K2NiF4-type strontium orthotitanate by PBEsol => length of lattice vector a 3.876 angstrom, c-axis length 12.52 angstrom [experiment: a = 3.88, c = 12.6 Å (K2NiF4 type, X-ray diffraction)]
Cu3TaS3Te in R3m by r2SCAN => length of lattice vector a 8.073 angstrom, c-axis length 9.369 angstrom
AlCCrHf in P-6m2, #187, Pb substituting for Al (next to 6 Al and 6 Cr), 1 out of 8 by r2SCAN => length of lattice vector a 3.133 angstrom, c-axis length 13.64 angstrom, average distance from the dopant site to its 12 nearest neighbors 2.998 angstrom, volume change per atom 2.058 %
FeNiSe4 in C2/m by r²SCAN+rVV10 => length of lattice vector a 12.04 angstrom, lattice parameter b 3.483 angstrom, c-axis length 6.149 angstrom
HfMn<sub>2</sub>Nb in Fm-3m, #225 by PBEsol => length of lattice vector a 6.139 angstrom, mass density 10.94 g/cm³, mean nearest-neighbour (NN) spacing 2.658 angstrom, shortest interatomic distance 2.658 angstrom
Ge<sub>4</sub>PdPt<sub>3</sub>Y<sub>2</sub> in P-4m2, #115 by r2SCAN => length of lattice vector a 4.280 angstrom, c-axis length 10.05 angstrom
Cu<sub>2</sub>GeHgSe<sub>2</sub>Te<sub>2</sub> in C2, #5, I substituting for Te, 1 out of 8 by r2SCAN => length of lattice vector a 12.99 angstrom, lattice parameter b 6.020 angstrom, c-axis length 5.994 angstrom, average distance from the dopant site to its 4 nearest neighbors 2.865 angstrom, volume change per atom 1.478 %
D023 Ag<sub>3</sub>Mg by r2SCAN => length of lattice vector a 4.140 angstrom, c-axis length 16.27 angstrom, mass density 8.287 g/cm³, mean nearest-neighbour (NN) spacing 2.887 angstrom, shortest interatomic distance 2.886 angstrom
mercury(II) molybdate in C2/c, #15 by r2SCAN => length of lattice vector a 11.37 angstrom, lattice parameter b 6.110 angstrom, c-axis length 5.142 angstrom [experiment: a = 11.282, b = 6.055, c = 5.154 Å (structure determination, on the paper's own axes)]
CdHgTe<sub>7</sub>Zn<sub>5</sub> in R3m, #160 by r2SCAN => length of lattice vector a 4.407 angstrom, c-axis length 76.01 angstrom
IrN2 in P21/c, C substituting for N (site 2 of 2), 1 in 24 by r2SCAN => length of lattice vector a 4.850 angstrom, lattice parameter b 4.903 angstrom, c-axis length 4.887 angstrom, average distance from the dopant atom to the nearest neighboring atom 1.396 angstrom, volume change per atom 0.219 %
Cd<sub>2</sub>GeP<sub>4</sub>Si in I-4, #82 by HSE06 => length of lattice vector a 5.725 angstrom, c-axis length 10.65 angstrom, mass density 4.275 g/cm³, mean nearest-neighbour (NN) spacing 2.341 angstrom, average distance between Cd and its 4 nearest neighbours 2.569 angstrom